Simulation summary

Mg2LaSmCu4 (space group P-6m2) (uniaxial [0001] strain of +0.5%) was studied in DFT (PBEsol) (remark: doubtful), where its electronic density of states near the Fermi level (within about 0.2 eV) equals 1.698 states/eV per atom.

rock-salt tin telluride (uniaxial [111] strain of +1.5%) was studied in mBJ, where its photon energy at which the absorption coefficient reaches 10 μm⁻¹ equals 0.827 eV, its optical reflectivity at a wavelength of 589 nm equals 72.75 %, its n(589 nm) equals 3.067, its absorption index k at 589 nm equals 5.337, its n(193 nm) equals 1.522 and its absorption index k at 193 nm equals 1.687. In the lab, unstrained SnTe (rock salt, Fm-3m) shows a refractive index of 6.5 (300 K).

Fe2NiSi (space group P4/mmm) was studied in DFT (PBEsol), where its electronic density of states near the Fermi level (within about 0.2 eV) equals 0.664 states/eV per atom, its ⟨v_F⟩ equals 2.509 10⁵ m/s, its DOS spin polarization near E_F equals -53.21 %, its Voigt–Reuss–Hill shear modulus equals 61.02 GPa, its Hill Young's modulus E_H equals 167.9 GPa and its second-order elastic constant C11 equals 263.5 GPa.

Al2SbAs (space group P-6m2) was studied in BEEF-vdW, where its electronic density of states near the Fermi level (within about 0.4 eV) equals 0.352 states/eV per atom.

Within hybrid DFT (HSE06), PtAlNi (space group P3m1) is found to have an E_f of -0.4 eV/atom.

rhombohedral bismuth (biaxial ε_∥ = +2%, (10-10) plane) was studied in DFT (PBEsol), where its atomic volume equals 35 A^3/atom. In the lab, unstrained Bi (R-3m) shows a volume of 34.99 Å³/atom (4 K, diffraction).

MoRu5CoAl5 (space group I-4m2) was studied in PET-OMat-S (machine-learned potential), where its E_f equals -0.6 eV/atom.

HgAt2 (space group I-42d) was studied in DFT (LDA), where its K_0 equals 15 GPa.

1T-niobium disulfide (at 1 GPa) was studied in r2SCAN+rVV10+SOC, where its atomic volume equals 19 A^3/atom.

zinc metasilicate (space group R32) was studied in HSE06@PBE, where its calculated minimum direct band gap equals 5.718 eV.

BAl4N2P3 (space group I-4m2) was studied in DFT (PBEsol), where its atomic volume equals 14 A^3/atom.

Within Stillinger-Weber (force field), Cd3Zn2S2Te3 (space group Imm2) is found to have a K_0 of 53 GPa.

Within hybrid DFT (HSE06), Ba2Cu4Sn3Bi (space group P-4m2) (biaxial ε_∥ = -1%, (100) plane) (remark: doubtful) is found to have an electronic density of states near the Fermi level (within about 0.2 eV) of 0.449 states/eV per atom.

Within rVV10, beta-oxygen (O) (biaxial ε_∥ = -2%, (0001) plane) is found to have a net spin moment of 1.0 Bohr magnetons per atom.

Within MACE-MPA-0 (machine-learned potential), LiCa2CuO4 (space group P4/mmm) is found to have a lowest zone-centre optic mode frequency (negative when imaginary) of 139.7 cm-1.

Within DFT (PBEsol), RbCuWO4 (space group I-4) (+1.5% biaxial strain in the (001) plane) is found to have a calculated electronic band gap of 1.6 eV.